DFT results

BaSrO$_{4}$ (space group Pmmn), 2 + 2 superlattice | DFT (PBE) | volume: 16 Å³/atom
hexagonal InGaO$_{3}$ | DFT (PBEsol) | volume: 12 Å³/atom; vs experimental value: volume 11.42 Å³/atom (diffraction)
PdCuSnBi (space group P3m1) | PET-MAD-S 1.6 (machine-learned potential) | volume: 21 Å³/atom
Ag2TaNbO6 (space group R-3), 1 + 1 superlattice | DFT (PBEsol) | volume: 12 Å³/atom
ZnGeAsP (space group P$\bar{4}$), 2 + 2 superlattice | CHGNet 0.3.0 (machine-learned potential) | volume: 22 Å³/atom
MgZnSe$_{2}$ (space group Pmc2$_{1}$), 1 + 1 superlattice | DFT-LDA | volume: 23 Å³/atom
low-cristobalite AlPO$_{4}$ (space group C222$_{1}$) | DFT-LDA | volume: 14 Å³/atom; vs experimental value: AlPO4 (P3221): volume 12.88 Å³/atom (298 K, diffraction)
NbWRe$_{2}$P$_{4}$ (space group Pmm2), 2 + 2 superlattice | revPBE | volume: 15 Å³/atom
InGaAsP (space group Pm), 2 + 2 superlattice | MACE-MPA-0 (machine-learned potential) | volume: 25 Å³/atom
WSeS (space group P$\bar{3}$m1), 2 + 2 superlattice | DFT-LDA | volume: 18 Å³/atom
Mg$_{3}$Zn$_{3}$SSe$_{5}$ (space group Cm), 1 + 1 superlattice | DFT (PBE) | volume: 25 Å³/atom
wurtzite ZnTe (space group P63mc) | Stillinger-Weber (force field) | volume: 28 Å³/atom; vs experimental value: volume 27.59 Å³/atom (diffraction)
ZrSnSi$_{4}$C$_{2}$Ge$_{4}$ (space group Pmm2), 1 + 1 superlattice | DFT (PBEsol) | volume: 19 Å³/atom
LaThZn$_{4}$ (space group Pmma), 2 + 2 superlattice | DFT (PBEsol) | volume: 21 Å³/atom
ordered In$_{0.25}$Ga$_{0.25}$Al$_{0.5}$P (space group P$\bar{4}$m2, #115), superlattice, 3/3 stacking | GFN1-xTB (tight binding) | volume: 23 Å³/atom
HfZrTi2N2 (space group Pm), 1 + 1 superlattice | PET-MAD-S 1.6 (machine-learned potential) | volume: 14 Å³/atom